Calculated properties

| Compound | Space group | Case | Functional | Remark | Result | experimental value |
|---|---|---|---|---|---|---|
| ThOS | P4/nmm | (100) face, 7.9 Å film | HSE06 hybrid DFT | - | theoretical smallest direct gap 3.224 eV | bulk ThOS (P4/nmm): band gap 2.22 eV (single crystal, single-crystal optical absorption) |
| InBP2 | R3m | (11-20) surface, 5.4 Å film | DFT (PBE) | doubtful: it includes the strain energy of another functional's geometry | surface energy γ 0.1 J m-2 | - |
| Sc2AsPO8 | I-4m2 | - | SevenNet-0+D3(BJ) (machine-learned potential) | - | shear sound speed (polycrystalline) 4.095 km/s; Debye temperature from elastic constants 610.1 K | - |
| ordered Ge1.5Si1.5N4 | P31c | substitutional Al impurity at the Si site (Al_Si), 1 in 6 | PBE+D3(BJ) | doubtful: it includes the strain energy of another functional's geometry | substitutional energy 1.5 eV | - |
| AlP | R-3m | - | HSE06 hybrid DFT | - | theoretical Eg 1.3 eV | AlP (zincblende, F-43m): band gap 2.41 eV (298 K, indirect) |
| ordered WSe1.5Te0.5 | Cm | substitutional Cr impurity at the W site (Cr_W) (site 1 of 3), 1 in 8 | rVV10 | doubtful | theoretical largest Eg near the Fermi energy 0.510 eV; theoretical electronic gap between occupied and empty levels 0.510 eV | - |
| Au5Pt | C2/m | (100) face, 21.2 Å film | LDA (VWN) | doubtful: it includes the strain energy of another functional's geometry | surface energy γ 1.3 J m-2 | - |
| orthorhombic PtSi | Pnma | substitutional As impurity at the Si site (As_Si), 1 in 16 | DFT (PBEsol) | - | a 5.594 Å; unit-cell parameter b 3.632 Å; lattice parameter c 5.923 Å; mean dopant–neighbour distance over the 8 closest atoms 2.679 Å; atomic volume change ΔΩ/Ω0 1.052 % | - |
| Ga2AlIn3P3As3 | P31m | (10-10) face, 12.3 Å film | PET-OMAD-S+D3(BJ) (machine-learned potential) | - | surface energy γ 0.7 J m-2 | - |
| Al5CuMo2 | P4/mmm | neutral Cu antisite on the Mo site (Cu_Mo) (next to 12 Al), 32-atom cell | LAK | - | DOS within ~0.4 eV of EF 0.187 states/eV per atom | - |
| HfTe2 | P-3m1 | sheet, 2 layers | DFT-LDA | - | DOS within ~0.2 eV of EF 0.291 states/eV per atom | - |
| Mo2Ti | Fmmm | (010) face, 9.1 Å film | r2SCAN meta-GGA | - | DOS within ~0.2 eV of EF 0.995 states/eV per atom | - |